## karelianite (V2O3), 9 GPa
DFT-PBEsol results
remark: doubtful
volume: 9.1 Å³/atom
measured: V2O3 (R-3c) at ambient pressure: volume = 9.88 Å³/atom (diffraction)

## Hf2Ru2SiGe3 [Amm2], at the lattice parameters of Hf2Ni2SiGe3
DFT-HSE06 results
calculated energy gap: 0.00 eV

## Ca2PtAu [Amm2]
vdW-DF2 results
volume: 25.9 Å³/atom

## Ba3ZrTi2O9 [Pmm2], +3% isotropic strain within the (010) plane
DFT-PBEsol results
E(ε) − E(0): 17.14 meV atom⁻¹
mean in-plane stress σ_∥ (positive = tensile): 6.561 GPa

## CoPtAuAgSn4 [Cm]
DFT-PBEsol results
crystallographic density D_x: 10.67 g/cm3
mean distance to the closest neighbouring atom: 2.627 Å
lattice parameter a: 12.93 Å
unit-cell parameter b: 4.146 Å
unit cell dimension c: 7.206 Å
angle β between the conventional lattice vectors a and c: 123.6 deg

## InAl6P7 [R3m], +1% strain applied along the [11-20] axis
DFT-PBEsol results
CBM effective mass: 0.34 m_e

## W2VCr2N5 [R3m]
DFT-r2SCAN results
remark: doubtful: it includes the strain energy of another functional's geometry
formation energy per atom: -0.53 eV per atom

## In2PbFeCl6 [R-3], -2.4% strain applied along the [11-20] axis
MACE-MPA-0 (machine-learned potential) results
E(ε) − E(0): 0.853 meV atom⁻¹
longitudinal stress in uniaxial tension (+) or compression (−): -0.363 GPa

## BiTaSe4 [C2/m]
DFT (LDA) results
density of states within about 0.2 eV of the Fermi energy: 0.204 states/eV per atom

## W6Ni7 [R-3m]
MEAM (force field) results
bulk modulus K: 326 GPa

## Hg2PoTe [P4/mmm]
MS-B86bl results
density of states within about 0.2 eV of the Fermi energy: 0.581 states/eV per atom
Fermi-surface average of v_F: 8.426 10⁵ m/s

## BaCa2Cu2Al2 [R-3m]
DFT-r2SCAN results
volume: 27.7 Å³/atom

## Ba2SrCl6 [P-62m]
DFT-r2SCAN results
volume: 27.9 Å³/atom

## Co6TiSi4 [P-6m2]
BEEF-vdW results
remark: doubtful: it includes the strain energy of another functional's geometry
formation energy per atom: -0.50 eV per atom

## La4CoBiSb [Amm2]
AM05 results
density of states within about 0.2 eV of the Fermi energy: 0.779 states/eV per atom

## Y2CrPt3Si4 [P-4m2]
r2SCAN+rVV10 results
volume: 16.9 Å³/atom

## Ca4ZnSn2 [R-3m]
DFT (LDA) results
volume: 28.1 Å³/atom

## V2Fe3Ni3 [Pmmm]
DFT-PBEsol results
remark: doubtful
net magnetic moment μ: 0.44 μ_B/atom

## Sc3Sb2Bi [P6_3/mmc]
TASK results
density of states within about 0.4 eV of the Fermi energy: 0.160 states/eV per atom

## InAl3PAs3 [P3m1]
DFT-r2SCAN results
modulus of rigidity (Hill average): 40.65 GPa
E_Hill: 103.1 GPa
C11: 132.4 GPa
C12: 49.89 GPa
C13: 35.81 GPa

## C56H62Si2 [P-1]
rVV10 results
volume: 8.9 Å³/atom
measured: volume = 9.25 Å³/atom (100 K, diffraction)

## Hg3ZnSe3Te [Pm]
HISS results
calculated energy gap: 0.63 eV

## Cr2WCo5 [Cmmm]
DFT-r2SCAN results
remark: doubtful: two programs disagree under PBEsol
maximum local spin moment: 1.695 μB

## RbCaCO3F [P-6m2]
DFT-PBEsol results
volume: 14.8 Å³/atom
measured: RbCaCO3F (P-62m): volume = 15.51 Å³/atom (293 K, diffraction)

## TaW2Al [Fm-3m]
DFT-PBEsol results
remark: without LO-TO splitting
highest optical phonon frequency at Γ: 312 cm⁻¹

## PuO2 [I4_1/amd]
SCAN+rVV10 results
remark: doubtful
density of states within about 0.2 eV of the Fermi energy: 0.849 states/eV per atom
spin polarization near the Fermi level: 100 %

## MgLa2FeO6 [C2/m], at 2 GPa
DFT-r2SCAN results
maximum local spin moment: 1.766 μB

## IrSi [P6_3/mmc]
DFT-r2SCAN results
C13: 150.8 GPa
C33: 535.7 GPa
C44: 134.8 GPa
VRH Poisson's ratio: 0.334
polycrystalline P-wave velocity: 5.349 km/s
shear sound speed (polycrystalline): 2.669 km/s

## AuCu5 [Pmmn]
PET-OMAD-S (machine-learned potential) results
formation energy per atom: -0.03 eV per atom

## Ag3Al4 [R-3m]
PET-OMAD-S (machine-learned potential) results
minimum optical phonon frequency ω_min at the Γ point (imaginary modes negative): 50.85 cm⁻¹

## HgCu7 [Fm-3m]
DFT (LDA) results
density of states within about 0.2 eV of the Fermi energy: 0.298 states/eV per atom

## FeRhAl2 [P4/mmm]
DFT-HSE06 results
net magnetic moment μ: 0.11 μ_B/atom